In experiments on unstrained SnBr2 (Pnma), the band gap is 3.4 eV (powder, 300 K, diffuse reflectance). When SnBr2 (Pnma, No. 62) (+1.5% strain applied along the [001] axis) is calculated with MS1, the calculated minimum direct band gap is 2.680 eV.
We ran DFT-HSE06 on Pb4Sn2Se5Te (P3m1, No. 156) (+2.4% [1-100]/[11-20] shear strain) and found that its calculated minimum direct band gap is 0.328 eV.
When Pb4GeS5 (I4, No. 79) (under biaxial strain of -0.8% in the (001) plane) is calculated with DFT-HSE06, the calculated minimum direct band gap is 1.030 eV and the median of the energy distribution of optical transitions is 3.464 eV.
When Mg2TiO4 (Imma) (-0.8% biaxial strain in the (010) plane) is calculated with DFT-PBEsol, the calculated minimum direct band gap is 3.408 eV.
When Sr4AsBr5 (C2/m, No. 12) is calculated with DD-r2SCANH, the calculated minimum direct band gap is 3.670 eV.
When Cs2InBiI6 (Fm-3m, No. 225) is calculated with LC-ωPBE (remark: doubtful: the run may have ended in a false, metastable or unconverged electronic or spin state), the calculated minimum direct band gap is 6.679 eV.
We ran HSE06+D3(BJ) on C3H6N8 (P-1) (+2% biaxial strain in the (001) plane) and found that its calculated minimum direct band gap is 5.380 eV.
As measured, LaTaN2O (alloy, Imma) has a band gap of 2.0 eV (optical measurement). We ran HSE03 on LaTaN2O (Fmmm, No. 69) and found that its calculated minimum direct band gap is 1.446 eV.